DFT results

## cubic LiIn [#221]
r2SCAN results
average volume per atom: 19.1 Å3/atom
lab value: LiIn (Fd-3m): volume 19.53 Å³/atom (diffraction)

## hexagonal VHI [#194]
PBE results
average volume per atom: 23.8 Å3/atom

## tetragonal BaMnGe [#129]
LDA results
DOS near E$_{F}$ (about ±0.2 eV): 0.635 states/eV per atom
maximum local spin moment: 3.109 μ_B
lab value: ordered moment 3.7 μB (for Mn, by neutron diffraction)

## tetragonal Ti$_{2}$Ge$_{2}$SeS [#99], in the Zr$_{2}$Ge$_{2}$SeS lattice
LDA results
mean NN distance: 2.659 Å
average nearest-neighbor distance at the 9-coordinate Ti site: 2.774 Å

## trigonal CdHgZn$_{2}$S$_{4}$ [#156], (0001) in-plane biaxial strain of +1%
PBE results
elastic strain energy: 1.257 meV per atom
average in-plane stress (σ$_{xx}$ + σ$_{yy}$)/2 (tensile > 0): 0.977 GPa

## tetragonal RbMnTe$_{2}$ [#119], (100) in-plane biaxial strain of +3%
LDA results
calculated bandgap: 0.00 eV

## cubic Al$_{3}$GaSb$_{4}$ [#215], (001) in-plane biaxial strain of -1%
PBEsol results
calculated bandgap: 0.41 eV

## WHfSi2 [P-6m2], on the lattice of WTiSi2
PBE results
calculated bandgap: 0.00 eV

## spinel Co$_{3}$S$_{4}$, (001) in-plane biaxial strain of -1%
PBEsol results
DOS near E$_{F}$ (about ±0.4 eV): 0.597 states/eV per atom
elastic strain energy: 1.783 meV per atom
average in-plane stress (σ$_{xx}$ + σ$_{yy}$)/2 (tensile > 0): -2.251 GPa

## trigonal MgCdZnO$_{3}$ [#156]
PBEsol results
C$_{33}$: 218.3 GPa
C$_{44}$: 24.92 GPa
m$_{h}$* (harmonic average over directions): 0.428 m_e

## orthorhombic Ga$_{4}$S$_{3}$Te$_{3}$ [#71]
LDA results
formation energy from the elements: -0.23 eV per atom

## ZrSnTe$_{4}$, 2D sheet
PBEsol results
DOS near E$_{F}$ (about ±0.2 eV): 0.355 states/eV per atom

## BaTiN2 [P-6m2, hexagonal]
PBEsol results
remark: doubtful: it relaxed to a cell whose proportions differ from the given one's by over 8%
net magnetization: 0.15 μ_B/atom

## Nb4Zr2C3 [C2/m]
PET-OMAD-S (machine-learned potential) results
average volume per atom: 14.7 Å3/atom

## CoPtGeSi [P21]
PET-OMat-S (machine-learned potential) results
average volume per atom: 14.0 Å3/atom

## tetragonal PdS [#131]
PBE results
C$_{44}$: 13.91 GPa
ν (Hill average): 0.402
polycrystalline P-wave velocity: 4.617 km s⁻¹
transverse wave speed c$_{T}$ in a polycrystalline solid: 1.867 km s⁻¹
θ$_{D}$^el: 233.7 K

## SnS2, sheet, +1.6% uniaxial strain along a shortest lattice vector, other dimensions held
HSE06@PBE results
calculated bandgap: 2.29 eV

## AlBP2 [P-6m2]
LDA results
formation energy from the elements: 0.06 eV per atom

## B2 RhAl [#221]
SCAN results
calculated bandgap: 0.00 eV

## AgNi2Al3 [P2/m]
LDA results
remark: without LO-TO splitting
highest optical phonon frequency at Γ: 361 cm^-1

## orthorhombic In$_{2}$AlAsSb$_{2}$ [#44]
PBE+D4 results
average volume per atom: 30.7 Å3/atom

## tetragonal Cs$_{2}$LiInI$_{6}$ [#123]
PBE results
average volume per atom: 42.7 Å3/atom

## orthorhombic Ta$_{2}$VSi$_{6}$ [#21]
optB86b-vdW results
calculated bandgap: 0.00 eV

## fcc Zr
revTPSS results
DOS near E$_{F}$ (about ±0.2 eV): 1.441 states/eV per atom
mean carrier speed at the Fermi energy: 4.951 10⁵ m/s
energy per atom referenced to the P6/mmm structure: 43.37 meV per atom